MACE-MPA-0 (machine-learned potential) predicts that NbTa2HfC4 (space group No. 160) has an atomic volume of 12 Å³ per atom.
r2SCAN gives MoNbN2 (space group No. 164) (under biaxial strain of +1% in the (0001) plane) an atomic volume of 11 Å³ per atom.
PBE predicts that Ni2PtCoSi4 (space group No. 11) (under biaxial strain of +0.8% in the (001) plane) has an atomic volume of 13 Å³ per atom.
TPSS predicts that Au2Sn5 (space group I4/mmm) (at 8 GPa) has an atomic volume of 22 Å³ per atom.
SevenNet-l3i5 (machine-learned potential) predicts that Ti3HfO8 (space group No. 12) has an atomic volume of 11 Å³ per atom.
r2SCAN predicts that InLiO (space group P4/mmm) (+1% biaxial strain in the (001) plane) has an atomic volume of 14 Å³ per atom.
MACE-MPA-0 (machine-learned potential) gives Pb2ZrTaO6 (space group P4/mmm) an atomic volume of 14 Å³ per atom.
PBE gives NbZrPb2O6 (space group No. 123) (-0.75% strain applied along the [001] axis) an atomic volume of 14 Å³ per atom.
rev-vdW-DF2 predicts that InBN2 (space group No. 164) has an atomic volume of 14 Å³ per atom.
LDA gives SnBaS2 (space group No. 14) (under biaxial strain of +1% in the (010) plane) an atomic volume of 27 Å³ per atom. Experimentally, unstrained SnBaS2 (P21/c) has a volume of 28.57 Å³/atom (diffraction).
PET-OMAD-S (machine-learned potential) predicts that CuRbTe (space group No. 129) (under biaxial strain of +1% in the (001) plane) has an atomic volume of 29 Å³ per atom.
vdW-DF-cx predicts that Hg2SeTe (space group No. 47) has an atomic volume of 25 Å³ per atom.